Calculated properties

AgCuMgSiS4 [I-4, No. 82]
functional: PBEsol
enthalpy of formation: -0.70 eV per atom

InGaAsSb [P4/mmm, No. 123]
functional: HSE06
density of states within about 0.2 eV of the Fermi energy: 0.449 states/eV per atom
mean magnitude of the group velocity on the Fermi surface: 9.620 10⁵ m/s

Pb7SnS8 [Fm-3m, No. 225]
functional: HSE06
effective mass of electrons: 0.16 m_0

In4GaBN6 [P3]
functional: AM05
mean atomic volume: 13.0 Å3/atom

A15 Ta3Sb
functional: r2SCAN
ρ: 15.04 g cm⁻³
mean NN distance: 2.715 angstrom
lattice parameter a: 5.275 angstrom
mean distance d_avg of the 14 nearest atoms from the Ta site: 3.065 angstrom
experiment: a = 5.274 Å (295 K, powder XRD)

VPt2S6 [R-3, No. 148], opposite spins on successive (10-11) layers
functional: mBEEF
net magnetic moment μ: 0.00 μ_B/atom

Hg2Cu2S3Te [Cm, No. 8]
functional: LDA
remark: doubtful: it includes the strain energy of another functional's geometry
enthalpy of formation: -0.17 eV per atom

La5Ag4Sn [P4/mmm], +3.38% shear strain between [110] and [001]
functional: LDA
density of states within about 0.2 eV of the Fermi energy: 1.082 states/eV per atom

CdZn2S2Se [R3m]
functional: r2SCAN
mean atomic volume: 22.4 Å3/atom

LaVMnP2 [I-4m2]
functional: SCAN+rVV10
remark: doubtful
net magnetic moment μ: 0.26 μ_B/atom

Al3B3N3SbP2 [P31m], -0.75% biaxial strain in the (0001) plane
functional: PET-OMat-S (machine-learned potential)
E(ε) − E(0): 1.664 meV atom⁻¹
average in-plane stress (σ_xx + σ_yy)/2 (tensile > 0): -2.796 GPa

MgIn2SnN4 [Pmm2, No. 25]
functional: HSE06
calculated lowest direct bandgap: 1.398 eV

Ru2CoNiSi4 [Cmmm, No. 65], under biaxial strain of +1.5% in the (010) plane
functional: LDA
remark: doubtful: the average over energy may be far from the value at the Fermi level itself, and can even change the other way
density of states within about 0.2 eV of the Fermi energy: 0.653 states/eV per atom

elemental chlorine [Cmce, No. 64]
functional: HSE06+D3
lowest optical phonon frequency at Γ (imaginary shown as negative): 27.72 cm^-1

BaSBr [C2/m, No. 12]
functional: PBEsol
remark: without LO-TO splitting
maximum zone-center phonon frequency (no LO-TO splitting): 465 cm^-1

K3Ba6SbAs2O3 [C2/m]
functional: HSE06
ρ: 4.750 g cm⁻³
mean NN distance: 2.818 angstrom
lattice parameter a: 12.81 angstrom
unit-cell parameter b: 7.541 angstrom
c-axis length: 9.129 angstrom
∠(a, c) of the conventional cell: 91.89 deg